Calculated properties

(11-20) wurtzite cadmium telluride surface [P63mc], film thickness 9.2 Å / revPBE+D3(BJ) / conduction band minimum below the vacuum level 3.3 eV [expt.: CdTe (F-43m): electron affinity 4.28 eV]
(110) CsCl-type cesium hydride surface, film thickness 10.9 Å / DFT-HSE06 / conduction band minimum below the vacuum level 0.8 eV
ordered Mg0.5Zn0.5Se, (11-20) surface slab, about 10 Å thick, with tellurium in place of the outermost selenium / DFT-PBEsol / conduction band minimum below the vacuum level 3.5 eV
Sn3PtSe8 [C2/m], 2D sheet, 2 ML / rev-vdW-DF2 / conduction band minimum below the vacuum level 5.2 eV
lutetium fluoride (LuF3) [P-3m1], (11-20) surface plane, film thickness 3.9 Å / DFT-HSE06 / conduction band minimum below the vacuum level 2.1 eV
(11-20) ordered Cd0.5Zn0.5S surface [R3m], film thickness 4.0 Å / PBEsol+D3(BJ) / conduction band minimum below the vacuum level 3.8 eV
(10-10) 4H-silicon carbide surface, 10.7-Å-thick slab passivated with hydrogen / HSE06@PBE / conduction band minimum below the vacuum level 2.0 eV
rock-salt ZnO [Fm-3m], (110) surface, 9.0 Å film / DFT-r2SCAN / conduction band minimum below the vacuum level 4.8 eV [expt.: ZnO (P63mc): electron affinity 4.5 eV]